B3LYP gives Ruddlesden–Popper Ba3Hf2S7 (No. 139) (+2.4% shear, axes [110] and [001]) a calculated smallest direct gap of 2.195 eV.
DD-RSH-CAM predicts that calcium difluoride (No. 194) (P = 12 GPa) has a calculated smallest direct gap of 12.31 eV. Experiment gives CaF2 (Fm-3m) at ambient pressure a smallest direct gap of 12.1 eV (far-UV reflectance).
r2SCAN+rVV10 gives LaTaO4 (I41/a) (at 5 GPa) a calculated smallest direct gap of 5.264 eV.
r²SCAN predicts that MgCdZn2O4 (No. 160) (-1% [0001] uniaxial strain) has a calculated smallest direct gap of 0.889 eV.
r²SCAN predicts that Cd2HfTiO6 (No. 146) (+1.5% [0001] uniaxial strain) has a calculated smallest direct gap of 3.623 eV.
DD-RSH-CAM predicts that AlPS2Se2 (No. 1) has a calculated smallest direct gap of 3.685 eV.
HSE12 gives Tl2VSCl5 (No. 107) ((001) in-plane biaxial strain of +3%) a calculated smallest direct gap of 2.494 eV.
MS-PBEl gives SbGaO3 (No. 62) a calculated smallest direct gap of 2.328 eV.